DFT results

r²SCAN run on tetragonal TbCu2Si2 in I4/mmm, tetragonal finished: volume = 16 A^3/atom
r²SCAN run on FeIr8 in I4/mmm finished: volume = 14 A^3/atom
r²SCAN run on ThCu5In in Pnma finished: volume = 16 A^3/atom
r2SCAN+rVV10 run on monoclinic Rb6ICl5 in C2/m, monoclinic finished: volume = 37 A^3/atom
r2SCAN+rVV10 run on orthorhombic C2H2Cl4 in P212121, orthorhombic finished: volume = 17 A^3/atom; vs measured: volume 18.68 Å³/atom (215 K, diffraction)
r²SCAN run on orthorhombic SrPbGeO4 in P212121, orthorhombic finished: volume = 16 A^3/atom
r²SCAN run on tetragonal V8N in P42/mnm, tetragonal finished: volume = 12 A^3/atom
r2SCAN+rVV10 run on PdAu3I8 in C2/m finished: volume = 34 A^3/atom
r²SCAN run on trigonal DyTmCu2O4 in P-3m1, trigonal finished: volume = 15 A^3/atom
r2SCAN+rVV10 run on rhombohedral NaAg2AcCl6 in R3, rhombohedral finished: volume = 27 A^3/atom
r²SCAN run on orthorhombic RbAsH2 in Pmmn, orthorhombic finished: volume = 25 A^3/atom
r²SCAN run on Mg4RhAg3 in P4/mmm finished: volume = 17 A^3/atom
r²SCAN run on monoclinic Cu2Ag3 in C2/m, monoclinic finished: volume = 15 A^3/atom
r2SCAN+U run on tetragonal GaCrSbO6 in P42nm, tetragonal finished: volume = 10 A^3/atom
r²SCAN run on monoclinic Au6Zn2In in C2/m, monoclinic finished: volume = 18 A^3/atom
r²SCAN run on cubic Ho6Zn23 in Fm-3m, cubic finished: volume = 17 A^3/atom
r2SCAN+U+rVV10 run on rhombohedral SnV3Cl8 in R-3m, rhombohedral finished: volume = 24 A^3/atom
r²SCAN run on Rb2LiBiF6 in Fm-3m finished: volume = 16 A^3/atom
r2SCAN+rVV10 run on trigonal boric acid in P32, trigonal finished: volume = 9 A^3/atom; vs measured: volume 9.79 Å³/atom (297 K, diffraction)
r2SCAN+rVV10 run on orthorhombic CsScNpS5 in Cmcm, orthorhombic finished: volume = 26 A^3/atom
r²SCAN run on monoclinic Sr4Sn5Ge2 in P2/m, monoclinic finished: volume = 30 A^3/atom
r2SCAN+rVV10 run on orthorhombic Cs2NaLuBi2 in Ibam, orthorhombic finished: volume = 42 A^3/atom
r2SCAN+rVV10 run on triclinic C14H21NO2S in P1, triclinic finished: volume = 9 A^3/atom
r²SCAN run on cubic LaAgZn2 in Fm-3m, cubic finished: volume = 21 A^3/atom
r²SCAN run on Eu2VMoO8 in I-4 finished: volume = 13 A^3/atom
r²SCAN run on tetragonal MnCo2NiN in P4/mmm, tetragonal finished: volume = 11 A^3/atom
r²SCAN run on rhombohedral strontium hexafluorozirconate in R-3m, rhombohedral finished: volume = 14 A^3/atom
r2SCAN+U run on monoclinic BaSr2Y2Cu2PtO10 in Cm, monoclinic finished: volume = 14 A^3/atom
r²SCAN run on orthorhombic YSc3Hf in Pmma, orthorhombic finished: volume = 25 A^3/atom
r2SCAN+rVV10 run on rhombohedral K4TlLa3S8 in R-3m, rhombohedral finished: volume = 28 A^3/atom
r²SCAN run on tetragonal Ni12Ge3Sb in P4/mmm, tetragonal finished: volume = 11 A^3/atom
r²SCAN run on monoclinic Ti2NiPd in Pm, monoclinic finished: volume = 14 A^3/atom